{"compound": "Cs6OCl4", "space_group": "R-3c", "system": "(0001)-plane biaxial strain: +2%, cell clamped out of plane", "method": "DFT-HSE06", "computed smallest direct gap [eV]": 3.002}
{"compound": "GaB3N3P", "space_group": "Pmm2", "system": "at 2 gigapascals", "method": "DFT (LDA)", "computed smallest direct gap [eV]": 1.555}
{"compound": "rutile (titanium dioxide)", "system": "uniaxial [001] strain of +2%", "lab value": "unstrained TiO2 (rutile, P42/mnm): smallest direct gap = 3.2 eV", "method": "DFT-r2SCAN", "computed smallest direct gap [eV]": 2.334}
{"compound": "HfSiC2", "space_group": "P63mc", "method": "HSE06@PBE", "computed smallest direct gap [eV]": 1.901}
{"compound": "w-aluminum nitride", "lab value": "band gap = 6.2 eV (2H, 300 K)", "method": "HSE06@PBE", "computed smallest direct gap [eV]": 5.539}
{"compound": "Y2SiWO8", "space_group": "I-4", "system": "uniaxial [001] strain of +1%", "method": "HSE06@PBE", "computed smallest direct gap [eV]": 4.871}
{"compound": "ordered In0.6Al0.4As", "space_group": "Imm2", "method": "DFT-PBEsol", "computed smallest direct gap [eV]": 0.388}
{"compound": "HfZrS2Se2", "space_group": "C2", "method": "GW (G0W0@PBE)", "computed smallest direct gap [eV]": 3.173}
{"compound": "PbAlS2F", "space_group": "P4/mmm", "method": "HSE06@PBE", "computed smallest direct gap [eV]": 1.305}
{"compound": "Al4Te2SeS", "space_group": "P3m1", "system": "at 8 gigapascals", "method": "DFT (LDA)", "computed smallest direct gap [eV]": 1.175}
{"compound": "ordered In0.5Ga0.5P", "space_group": "P3m1", "system": "under biaxial strain of +0.8% in the (0001) plane", "lab value": "unstrained In0.5Ga0.5P (alloy, F-43m): band gap = 1.9 eV (295 K)", "method": "GW (G0W0@LDA)", "computed smallest direct gap [eV]": 0.957}
{"compound": "ordered In0.5Al0.5P", "space_group": "P-4m2", "system": "under biaxial strain of +0.5% in the (001) plane", "lab value": "In0.5Al0.5P (alloy, F-43m): smallest direct gap = 2.61 eV (film, 6e+17 carriers per cm³, p-type cladding layer in laser structure, photoreflectance)", "method": "GW (G0W0@PBE)", "computed smallest direct gap [eV]": 2.261}
{"compound": "GeO2 (germania)", "space_group": "C2/c", "system": "under biaxial strain of -0.8% in the (001) plane", "lab value": "unstrained GeO2 (rutile, P42/mnm): band gap = 4.6 eV (single crystal, spectroscopic ellipsometry)", "method": "PBE0@PBE", "computed smallest direct gap [eV]": 6.069}
{"compound": "HfSSe", "system": "2D slab, in-plane εxx = εyy = +1.6%", "method": "HSE06@PBE", "computed smallest direct gap [eV]": 1.907}
{"compound": "kalsilite (KAlSiO4)", "space_group": "P63", "method": "DFT-PBE", "computed smallest direct gap [eV]": 4.577}
{"compound": "zinc-blende gallium phosphide", "lab value": "smallest direct gap = 2.8 eV (zincblende, Γ15v to Γ1c)", "method": "DFT-r2SCAN", "computed smallest direct gap [eV]": 2.361}
{"compound": "Bi2Sb2Se3TeS2", "system": "2D slab", "method": "HSE06@PBE", "computed smallest direct gap [eV]": 1.329}
{"compound": "3R-tungsten disulfide", "space_group": "R3m", "system": "under biaxial strain of -3% in the (0001) plane", "lab value": "unstrained WS2 (3R, R3m): smallest direct gap = 2.06 eV (77 K, A exciton transition energy, exciton binding not added)", "method": "GFN1-xTB (tight binding)", "computed smallest direct gap [eV]": 2.468}
{"compound": "NaLiNb2O6", "space_group": "R3", "system": "+3% shear strain between [0001] and [11-20]", "method": "HSE06@PBE", "computed smallest direct gap [eV]": 5.991}
{"compound": "Sr2HfSnO6", "space_group": "P4/mmm", "method": "PBE0@PBE", "computed smallest direct gap [eV]": 5.544}
{"compound": "InSb3Se2Te4", "space_group": "Cm", "method": "DFT-HSE06", "remark": "doubtful: the step to a band edge, which was taken from another method's bands, may not hold here", "computed smallest direct gap [eV]": 0.420}
{"compound": "ordered W0.5Mo0.5O3", "space_group": "P21", "method": "HSE06@PBE", "computed smallest direct gap [eV]": 2.896}
{"compound": "ordered In0.5Ga0.5S", "system": "2D slab", "method": "HSE03", "computed smallest direct gap [eV]": 3.182}
{"compound": "pyrochlore bismuth stannate", "space_group": "Fd-3m", "system": "uniaxial [001] strain of -2%", "method": "DFT-PBE", "computed smallest direct gap [eV]": 2.857}
{"compound": "ilmenite-type lithium metaarsenate", "system": "under biaxial strain of -0.8% in the (0001) plane", "method": "GW (G0W0@PBE)", "computed smallest direct gap [eV]": 6.556}
{"compound": "Rb2PtF6 (rubidium hexafluoroplatinate(IV))", "space_group": "P-3m1", "system": "shear strain of +1.5% between the [11-20] and [1-100] directions", "method": "rVV10", "computed smallest direct gap [eV]": 2.580}
{"compound": "CsBi", "space_group": "P21/c", "method": "DFT-HSE06", "computed smallest direct gap [eV]": 0.730}
{"compound": "GeSi5N8", "space_group": "Pm", "system": "+0.8% biaxial strain in the (001) plane", "method": "HSE06@PBE", "computed smallest direct gap [eV]": 5.694}
{"compound": "AlB2N3", "space_group": "Cm", "system": "at 12 GPa", "method": "GW (G0W0@PBE)", "computed smallest direct gap [eV]": 4.731}
{"compound": "KGe2Br5", "space_group": "I4/mcm", "system": "at the lattice parameters of KSn2Br5", "method": "HSE06@PBE", "computed smallest direct gap [eV]": 3.111}
{"compound": "ordered Cd0.5Zn0.5S", "space_group": "P3m1", "system": "under biaxial strain of +1.5% in the (11-20) plane", "method": "DFT (LDA)", "computed smallest direct gap [eV]": 1.284}
{"compound": "Al3P2As", "space_group": "Pmm2", "system": "+3.6% shear strain between [001] and [100]", "method": "DFT-PBE", "computed smallest direct gap [eV]": 1.361}